Calculated properties

We ran r2SCAN on trigonal titanium orthosilicate (TiSiO₄) (P3̄m1) (6 GPa) and found that its average volume per atom is 19.2 Å3/atom.

We ran PBEsol on 15R-ZnS (R3m) (-1.2% uniaxial strain along [11-20]) and found that its average volume per atom is 19.1 Å3/atom. Measurements on unstrained ZnS (15-layer polytype, R3m) find a volume of 19.85 Å³/atom (diffraction).

We ran LDA on tetragonal CaH₂GeO₄ (I4̄2d) (9 GPa) and found that its average volume per atom is 9.2 Å3/atom.

When rhombohedral barium tin oxide (BaSnO₃) (R3̄c) is calculated with rigid-ion Morse (force field), the average volume per atom is 14.0 Å3/atom. In the lab, BaSnO3 (Pm-3m) shows a volume of 13.87 Å³/atom (diffraction).

When Sn2S3Se (P3m1) (-0.5% biaxial strain in the (0001) plane) is calculated with PBE+D3(BJ), the average volume per atom is 23.2 Å3/atom.

We ran PBE+D3(BJ) on rhombohedral cadmium(II) chloride (CdCl₂) (R3̄m) (uniaxially strained by -2% along [112̄0]) and found that its average volume per atom is 24.8 Å3/atom. When unstrained CdCl2 (R-3m) is measured, the volume is 24.94 Å³/atom (diffraction).

When rhombohedral WMoS₄ (R3m) (uniaxially strained by +2% along [112̄0]) is calculated with GFN1-xTB (tight binding) (remark: doubtful: it relaxed to a cell whose proportions differ from the given one's by over 8%), the average volume per atom is 17.4 Å3/atom.

When monoclinic CaZn₃O₄ (Pm) is calculated with PBE, the average volume per atom is 13.6 Å3/atom.